First-principles data

Crystal; Space group; System; Method; Remark; Result; experiment
Ba2AgSb; Fm-3m; -; revPBE+D3(BJ); doubtful: the k-points may have missed a band edge, or a crossing of bands; computed band gap 0.2 eV; -
wurtzite InN; P63mc; -; r²SCAN+rVV10; -; volume 16 Å³ per atom; volume = 15.39 Å³/atom (diffraction)
LiInO₂ (lithium indate); P4/mmm, no. 123; pressurized to 20 GPa; rev-vdW-DF2; -; volume 9 Å³ per atom; -
Al₄Se₃S; -; 2D sheet; GGA-PBEsol; doubtful; mean electron mass 0.50 electron masses; -